Computed values

With PBEsol+SOC, we obtain for Y3Pt2AuIn3 [P-62m] a density of states within about 0.2 eV of the Fermi energy of 0.495 states/eV per atom.
With r2SCAN+SOC, we obtain for InMnRh₂ intermetallic [P4/mmm] a density of states within about 0.2 eV of the Fermi energy of 0.448 states/eV per atom, a maximum local spin moment of 4.025 Bohr magnetons and a largest single-atom μ_orb (magnitude) of 0.013 Bohr magnetons.
Calculations on La2BiAs [P4/mmm] (at 2 GPa) with GGA-PBEsol yield a density of states within about 0.2 eV of the Fermi energy of 0.122 states/eV per atom.
With HSE, we obtain for B2 TiRu [Pm-3m] (-1% uniaxial strain along [111]) a density of states within about 0.2 eV of the Fermi energy of 0.156 states/eV per atom, a Fermi-surface average of v_F of 8.925 10⁵ m/s, a strain energy per atom of 1.477 meV per atom and a uniaxial tensile stress (negative in compression) of -3.051 GPa.
Calculations on Y₃CoZn₂ intermetallic [P4/mmm] (at 3 gigapascals) with AM05 (remark: doubtful: the average over energy may be far from the value at the Fermi level itself, and can even change the other way) yield a density of states within about 0.2 eV of the Fermi energy of 0.813 states/eV per atom.
With vdW-DF-cx, we obtain for Ir₃Pt₄Cu intermetallic [P4/mmm] (lattice fixed to that of Co₃Pt₄Cu) a density of states within about 0.2 eV of the Fermi energy of 1.236 states/eV per atom.
With PBEsol+SOC, we obtain for MnAu₂Ag₆ intermetallic [P1̄] (-2% uniaxial deformation along [100]) a density of states within about 0.2 eV of the Fermi energy of 0.350 states/eV per atom, a maximum local spin moment of 3.939 Bohr magnetons and a largest single-atom μ_orb (magnitude) of 0.015 Bohr magnetons.
With DFT-LDA, we obtain for Ta₂Pd intermetallic [I4/mcm] a density of states within about 0.2 eV of the Fermi energy of 0.984 states/eV per atom.
Calculations on Pt₅Zn₃ intermetallic [Cmmm] (+2% uniaxial deformation along [001]) with LAK yield a density of states within about 0.2 eV of the Fermi energy of 0.472 states/eV per atom.
Calculations on ZnCo2CrO6 [R3] (on the lattice of ZnMn2CrO6) with GGA-PBEsol yield a density of states within about 0.2 eV of the Fermi energy of 0.520 states/eV per atom, a spin polarization near E_F of 96.47 % and a maximum local spin moment of 1.973 Bohr magnetons.
With r²SCAN, we obtain for PtAg5 [C2/m] a density of states within about 0.2 eV of the Fermi energy of 0.319 states/eV per atom.
With r2SCAN+rVV10, we obtain for Mg₄IrPtAl₂ intermetallic [P6̄m2] (+1% isotropic strain within the (0001) plane) a density of states within about 0.2 eV of the Fermi energy of 0.458 states/eV per atom.
Calculations on CuGa₂AlO₅ (copper gallium aluminum oxide) [P3m1] with rev-vdW-DF2 yield a density of states within about 0.2 eV of the Fermi energy of 0.432 states/eV per atom.
With r²SCAN, we obtain for NiAg2CuO4 [P2/m] (+1% biaxial strain in the (001) plane, other dimensions held) a density of states within about 0.2 eV of the Fermi energy of 0.287 states/eV per atom, a spin polarization near E_F of 6.12 %, a maximum local spin moment of 0.859 Bohr magnetons, a strain energy per atom of 2.002 meV per atom and a mean in-plane stress (negative in compression) of 3.116 GPa.
Calculations on cubic tantalum monocarbide (-3.6% biaxial strain in (111), no Poisson relaxation) with r²SCAN yield a density of states within about 0.2 eV of the Fermi energy of 0.274 states/eV per atom, a Fermi-surface average of v_F of 10.64 10⁵ m/s, a strain energy per atom of 79.66 meV per atom and a mean in-plane stress (negative in compression) of -34.59 GPa.
With HSE, we obtain for molybdenum diphosphide (MoP₂) [C2/m] (+1.2% uniaxial deformation along [001]) a density of states within about 0.2 eV of the Fermi energy of 0.122 states/eV per atom, a strain energy per atom of 1.865 meV per atom and a uniaxial tensile stress (negative in compression) of 3.870 GPa.
With r2SCAN+rVV10, we obtain for Sc₃CoGa₃Ge₂ (scandium cobalt gallium germanide) [P6̄2m] (-0.75% uniaxial deformation along [11̄00]) a density of states within about 0.2 eV of the Fermi energy of 0.276 states/eV per atom, a strain energy per atom of 0.487 meV per atom and a uniaxial tensile stress (negative in compression) of -1.290 GPa.
With r²SCAN, we obtain for Rh4Pt [R-3m] a density of states within about 0.2 eV of the Fermi energy of 1.299 states/eV per atom.
Calculations on Fe₃Au₅CoNi intermetallic [Pm] (lattice fixed to that of Fe₃Pt₅CoNi) with GGA-PBEsol yield a density of states within about 0.2 eV of the Fermi energy of 0.919 states/eV per atom, a spin polarization near E_F of -70.85 % and a maximum local spin moment of 2.756 Bohr magnetons.
Calculations on Mn₂CoGe (manganese cobalt germanide) [P4/mmm] (+3% isotropic strain within the (001) plane) with BEEF-vdW yield a density of states within about 0.2 eV of the Fermi energy of 1.043 states/eV per atom, a Fermi-surface average of v_F of 1.594 10⁵ m/s, a spin polarization near E_F of -20.87 %, a maximum local spin moment of 2.656 Bohr magnetons, a MCA energy (positive for easy-axis anisotropy) of 0.160 meV per atom and a magnetocrystalline anisotropy constant K (K > 0 for an easy axis) of 2.025 MJ/m³.
Calculations on TaCo2Al [Fm-3m] (+1% biaxial strain in the (001) plane) with PBEsol+SOC yield a density of states within about 0.2 eV of the Fermi energy of 0.475 states/eV per atom, a maximum local spin moment of 0.967 Bohr magnetons and a largest single-atom μ_orb (magnitude) of 0.055 Bohr magnetons. When unstrained TaCo2Al (Fm-3m) is measured, the ordered moment is 0.75 μB (for Co).
Calculations on Mg₂GaAl₂ intermetallic [P2/m] with TM yield a density of states within about 0.2 eV of the Fermi energy of 0.373 states/eV per atom.
Calculations on Cs2NaNbOF5 [I4mm] (+1% uniaxial strain along [110], other dimensions held) with r²SCAN yield a density of states within about 0.2 eV of the Fermi energy of 0.548 states/eV per atom, a strain energy per atom of 0.091 meV per atom and a uniaxial tensile stress (negative in compression) of 0.585 GPa.
Calculations on BaNbO3 [Pm-3m] (at 12 GPa) with BLYP yield a density of states within about 0.2 eV of the Fermi energy of 0.234 states/eV per atom.